{"formula": "ordered Sn0.125Si0.875", "sg": "Amm2", "xc": "PBE0", "calculated smallest valence-to-conduction band gap at the same k-point [eV]": 1.682}
{"formula": "PdAg2", "sg": "Immm", "case": "at 6 GPa", "xc": "EAM (force field)", "V/N [Å3/atom]": 15}
{"formula": "NbLa3O7", "sg": "Cmcm", "xc": "vdW-DF", "calculated smallest valence-to-conduction band gap at the same k-point [eV]": 3.053}
{"formula": "ScGdTe2", "sg": "R-3m", "case": "uniaxially strained by -1.6% along [1-100]", "xc": "r2SCAN meta-GGA", "net magnetization [μB/atom]": 1.7}
{"formula": "CrNi3Ge2", "sg": "Pnma", "xc": "DFT (PBE)", "maximum local spin moment [μ_B]": 2.770}
{"formula": "D023 Al3Ti", "xc": "EAM (force field)", "V/N [Å3/atom]": 17}
{"formula": "InGa3S4", "sg": "P3m1", "case": "-1.5% uniaxial strain along [1-100]", "xc": "GLLB-SC", "calculated electronic band gap [eV]": 2.3}
{"formula": "Mo4SSe7", "sg": "Pm", "case": "+1% uniaxial strain along [100]", "xc": "rVV10", "hole effective mass mh* harmonically averaged over directions [m_0]": 0.936, "strain energy per atom [meV atom⁻¹]": 0.978, "applied uniaxial stress (σ > 0 for tension) [GPa]": 1.484}
{"formula": "Al2MnO4 spinel", "sg": "Fd-3m", "xc": "rigid-ion Morse (force field)", "V/N [Å3/atom]": 10}
{"formula": "Sn2Ga2Ni3", "sg": "Cm", "case": "uniaxially strained by -1% along [100]", "xc": "DFT (PBE)", "cell length a [Å]": 11.76, "lattice parameter b [Å]": 3.997, "c-axis length [Å]": 5.105, "calculated density [g/cc]": 7.958, "mean NN distance [Å]": 2.506, "smallest first-neighbour distance of nickel [Å]": 2.443}
{"formula": "wurtzite InP", "sg": "P63mc", "xc": "SCAN", "V/N [Å3/atom]": 25, "experiment": "InP (F-43m): volume 25.27 Å³/atom (diffraction)"}
{"formula": "ordered Mg0.5Cd0.5S0.5Se0.5", "sg": "R3m", "case": "uniaxially strained by +2.25% along [11-20]", "xc": "DFT (PBEsol)", "calculated smallest valence-to-conduction band gap at the same k-point [eV]": 1.508}